Computed values

Calculations on GaV$_{4}$C$_{3}$ (P6$_{3}$/mmc) with HSE06 yield an energy of formation of -0.66 eV per atom.
With LDA, we obtain for Mo$_{2}$TiSi$_{5}$Ge (C2) (remark: doubtful: it includes the strain energy of another functional's geometry) an energy of formation of -0.48 eV per atom.
Calculations on HfSbS$_{4}$ (C2/m) with r2SCAN+D3(BJ) yield an energy of formation of -1.06 eV per atom.
With HSE06, we obtain for Ni3AlAg2Cu9 (Cm) (remark: doubtful: it includes the strain energy of another functional's geometry) an energy of formation of 0.03 eV per atom.
Calculations on Bi$_{2}$Te$_{2}$Se (P2$_{1}$/m) with LDA (remark: doubtful: it includes the strain energy of another functional's geometry) yield an energy of formation of -0.18 eV per atom. In the lab, Bi2Te2Se (R-3m) shows a formation enthalpy of -101.6 kJ/mol (powder, 298 K, EMF of concentration cells).
Calculations on OsHBr$_{2}$Cl$_{4}$ (C2/m) with LDA (remark: doubtful) yield an energy of formation of -0.81 eV per atom.
Calculations on Ag$_{2}$Ca$_{4}$Sr (P2$_{1}$/m) with r2SCAN+SOC yield an energy of formation of -0.16 eV per atom.
With PET-OMAD-S (machine-learned potential), we obtain for HfTi3Pt18In2 (I4mm) an energy of formation of -0.78 eV per atom.
With PET-OMat-S (machine-learned potential), we obtain for Al$_{4}$CuCoRu$_{2}$ (P4mm) an energy of formation of -0.54 eV per atom.
Calculations on VZr$_{2}$Ta$_{3}$Hf$_{3}$ (R3) with LDA (remark: doubtful: it includes the strain energy of another functional's geometry) yield an energy of formation of 0.11 eV per atom.
Calculations on MgSrO$_{2}$ (P3$_{1}$21) with r²SCAN yield an energy of formation of -2.85 eV per atom.
With PET-OMAD-S (machine-learned potential), we obtain for Y$_{8}$MgS$_{4}$ (I4/m) an energy of formation of -1.28 eV per atom.
With r²SCAN, we obtain for AlNiPtMg (F$\bar{4}$3m) an energy of formation of -0.72 eV per atom.
Calculations on GeS$_{2}$ (P2$_{1}$/c) with rVV10 yield an energy of formation of -0.42 eV per atom. In the lab, GeS2 (phase not stated) shows a formation enthalpy of -125.4 kJ/mol (298 K).
With PET-MAD-S 1.6 (machine-learned potential), we obtain for In$_{6}$Cu$_{7}$ (R$\bar{3}$m) an energy of formation of 0.04 eV per atom.
Calculations on Nb$_{2}$YLaO$_{8}$ (I$\bar{4}$) with optB88-vdW yield an energy of formation of -3.59 eV per atom.
Calculations on AlCuAgTi (P4mm) with r²SCAN yield an energy of formation of -0.16 eV per atom.
Calculations on In$_{2}$ZnCu$_{2}$Se$_{5}$ (Cm) with r²SCAN yield an energy of formation of -0.60 eV per atom.
Calculations on Cd$_{2}$Cs$_{2}$SPo$_{2}$ (C2/m) with BLYP (remark: doubtful: it includes the strain energy of another functional's geometry) yield an energy of formation of -0.89 eV per atom.
Calculations on In$_{5}$NP$_{4}$ (R3m) with r2SCAN+D3(BJ)-ATM yield an energy of formation of -0.20 eV per atom.
Calculations on a two-dimensional structure of TiTe$_{5}$ (Cmcm) (layer count 1) with HSE06+D3(BJ) (remark: doubtful: it includes the strain energy of another functional's geometry) yield an energy of formation of -0.22 eV per atom.
With MACE-MPA-0 (machine-learned potential), we obtain for Co$_{6}$Ni$_{5}$ (C2/m) an energy of formation of 0.00 eV per atom.
Calculations on Sr5Si4 (C2/m) with HSE06 (remark: doubtful: it includes the strain energy of another functional's geometry) yield an energy of formation of -0.42 eV per atom.
With PET-MAD-S 1.6 (machine-learned potential), we obtain for SrAgIn2 (R-3m) an energy of formation of -0.38 eV per atom.